Simulation summary

## tetragonal YAg₂B₂C [I4/mmm]
PW91 results
density of states within about 0.2 eV of the Fermi level: 0.261 states/eV per atom

## orthorhombic WVC₂ [Pmm2], under biaxial strain of +1% in the (001) plane
PBEsol results
density of states within about 0.2 eV of the Fermi level: 0.735 states/eV per atom
mean Fermi velocity: 3.021 10⁵ m/s
energy relative to the unstrained cell: 4.029 meV/atom
mean in-plane stress, positive in tension: 7.198 GPa

## tetragonal MoSi₂, under biaxial strain of +2% in the (110) plane
PBE results
density of states within about 0.2 eV of the Fermi level: 0.098 states/eV per atom
energy relative to the unstrained cell: 16.45 meV/atom
mean in-plane stress, positive in tension: 9.396 GPa

## MgCu2 [I4/mmm], +3% uniaxial strain along [100]
r2SCAN+rVV10 results
density of states within about 0.2 eV of the Fermi level: 0.305 states/eV per atom
mean Fermi velocity: 10.90 10⁵ m/s

## hexagonal Ta₃Ni₃GeSi₂ [P6̄2m], under 12 GPa pressure
SCAN results
density of states within about 0.2 eV of the Fermi level: 0.680 states/eV per atom

## rhombohedral Cd₂AsBr [R3̄m], using the Cd₂AsI cell parameters
LDA results
density of states within about 0.2 eV of the Fermi level: 0.226 states/eV per atom
mean Fermi velocity: 6.286 10⁵ m/s

## L10 FeNi [P4/mmm]
PBE results
density of states within about 0.2 eV of the Fermi level: 0.636 states/eV per atom
mean Fermi velocity: 4.658 10⁵ m/s
spin polarisation near the Fermi level: -45.38 %
largest spin moment on one atom: 2.630 μB
energy relative to the CuPt type structure: -70.26 meV/atom
experiment: Fe0.5Ni0.5 (alloy, Fm-3m): ordered moment 2.54 μB (single crystal, for Fe, 300 K, disordered, neutron scattering)

## monoclinic Si₉C [Cm]
r²SCAN results
density of states within about 0.2 eV of the Fermi level: 0.030 states/eV per atom

## orthorhombic VTa₂NbC₄ [Pmm2], [100] axis strained uniaxially by -1.5%
LDA results
remark: doubtful: the average over energy may be far from the value at the Fermi level itself, and can even change the other way
density of states within about 0.2 eV of the Fermi level: 0.391 states/eV per atom

## hexagonal SrTiN₂ [P6̄m2]
LDA results
density of states within about 0.2 eV of the Fermi level: 0.231 states/eV per atom
mean Fermi velocity: 2.320 10⁵ m/s

## tetragonal Ni₂SO [P4/mmm]
r²SCAN results
remark: doubtful
density of states within about 0.2 eV of the Fermi level: 0.751 states/eV per atom
mean Fermi velocity: 4.908 10⁵ m/s

## orthorhombic Ti₂SiGe [Pmmm], biaxially strained by +3% in the (001) plane, cell otherwise fixed
SCAN results
density of states within about 0.2 eV of the Fermi level: 0.544 states/eV per atom

## CaCu5-type YCo₅, biaxially strained by +2.25% in the (0001) plane, cell otherwise fixed
PBEsol results
density of states within about 0.2 eV of the Fermi level: 1.566 states/eV per atom
spin polarisation near the Fermi level: -81.07 %
largest spin moment on one atom: 1.617 μB
energy relative to the unstrained cell: 13.94 meV/atom
mean in-plane stress, positive in tension: 7.098 GPa
experiment: unstrained YCo5 (P6/mmm): ordered moment 1.48 μB (for Co, 290 K, neutron powder diffraction)

## orthorhombic Ti₂WAl₅ [Pmm2], under biaxial strain of +1% in the (001) plane
PBE results
density of states within about 0.2 eV of the Fermi level: 0.566 states/eV per atom

## CaCuOSe [Pmmm]
PBE results
remark: doubtful
density of states within about 0.2 eV of the Fermi level: 0.318 states/eV per atom

## HfTi2VSi4 [Pmm2]
TPSS results
density of states within about 0.2 eV of the Fermi level: 0.535 states/eV per atom